| formula | space group | case | lab value | functional | V/N [Å3/atom] |
|---|---|---|---|---|---|
| S | P21/c | at 3 GPa | S (Fddd) at ambient pressure: volume 25.32 Å³/atom (diffraction) | MACE-MPA-0+D3(BJ) (machine-learned potential) | 22 |
| TiCoCu | I4mm | ε_biax = +1.6% in the (001) plane | - | DFT-PBEsol | 12 |